Calculated properties

Cs2LiGaCl6 in P4/mmm, No. 123 by PET-OMat-S (machine-learned potential) -> mean atomic volume 29 Å3/atom
PbSbAsO6 in P312, No. 149 by DFT-LDA -> hole effective mass mh* harmonically averaged over directions 0.667 m_0
Sb2SeTe2 in R3m, No. 160, freestanding sheet, thickness of 3 layers by PBE+D3(BJ) (remark: doubtful) -> E_vac − E_VBM 4.2 eV
InAlNSb in P3m1, (11-20) surface, 5.8 Å film by r2SCAN meta-GGA -> E_vac − E_VBM 4.9 eV
ordered InP0.5As0.5 in R3m, No. 160, neutral As vacancy defect (site 2 of 2), 32-atom cell, chemical potentials of the pure elements by DFT (PBEsol) -> defect formation energy 2.3 eV
β-iron monoboride(0 0 1) surface in Pnma, No. 62, 7.9 Å thick film by DFT (PBEsol) -> work function Φ 4.8 eV; vs experimental value: FeB (Pnma): work function 3.6 eV
RbMo3Te3(0001) surface in P6_3/m, No. 176, 9.1 Å thick film by DFT (PBEsol) -> average nearest-neighbor distance 2.793 Å, film thickness (nucleus to nucleus) 7.068 Å, separation of the closest pair of atoms 2.419 Å
CrAlO2Cl2 in Pmm2, No. 25, N dopant on an O site (site 2 of 2), 25% N substitution by PBE+D3(BJ) -> a 3.158 Å, unit-cell parameter b 3.819 Å, cell length c 7.753 Å, ⟨d⟩ from the doped site to its 4 NNs 1.936 Å, atomic volume change ΔΩ/Ω0 0.206 %
Ga2InP2As(0 1 0) surface in Imm2, No. 44, 12.0 Å thick film by DFT (PBEsol) -> surface energy per unit area 0.8 J m⁻²
Ag2InGaSe4(1 0 0) surface in I-4, No. 82, 15.0 Å thick film by PBE+D3 -> conduction band minimum below the vacuum level 5.1 eV
vacancy-ordered double perovskite caesium zirconium chloride by DFT (PBEsol) -> mean atomic volume 31 Å3/atom; vs experimental value: volume 31.50 Å³/atom (diffraction)
zinc blende aluminium arsenide by DFT (PBEsol) -> bulk modulus B 72 GPa; vs experimental value: bulk modulus 74 GPa (zincblende)
GaAlAsSb in P3m1, No. 156, Ti dopant on an Al site, 1-in-9 replacement by PW91 (remark: doubtful: the moment doesn't fit the electron count, so bands are partly filled on this k-mesh) -> total magnetic moment per cell 0.656 μB, max. atomic spin moment ms 0.463 μB
luzonite AlGa3As4 in P-43m by PBEsol+D3(BJ) -> theoretical VBM–CBM gap 1.0 eV; vs experimental value: Ga0.75Al0.25As (alloy, F-43m): band gap 1.81 eV (film, 300 K, direct, reflectivity)
GaBP2 in R3m, neutral Ga-on-B antisite, 28-atom cell, from the pure elements by DFT-LDA (remark: doubtful: it includes the strain energy of another functional's geometry) -> defect formation energy -0.8 eV
wurtzite Si0.5Ge0.5(11-20) surface, H-terminated 5.9 Å slab by DFT (PBE) -> E_vac − E_VBM 5.1 eV
CsAgO in I4/mmm, No. 139 by DFT (PBEsol) -> E_f -0.8 eV/atom
ordered In0.5Ga0.5P in P3m1, No. 156, Mg dopant on an In site (site 1 of 2), 1-in-8 replacement by DFT (PBEsol) (remark: doubtful) -> substitution energy 0.1 eV
CsGeBr2Cl in Cm by r2SCAN meta-GGA -> theoretical VBM–CBM gap 1.6 eV
CdHgSSe in R3m by PET-OMat-S (machine-learned potential) -> mean atomic volume 28 Å3/atom
Li2Sr6SbAsO12 in R-3, No. 148 by MACE-MPA-0 (machine-learned potential) -> elastic-constant Debye temperature TD 441.0 K
Nb4CoSi in P4/mcc by DFT (PBEsol) -> mean density of states in a window of roughly ±0.4 eV centred on EF 0.907 states/eV per atom
PdPtS2(1 0 0) surface in P2/m, No. 10, 15.3 Å thick film by DFT (PBEsol) -> E_vac − E_VBM 5.5 eV
L12 AuCu3(1 1 1) surface, 8.6 Å thick film by DFT (PBEsol) -> surface energy per unit area 1.4 J m⁻²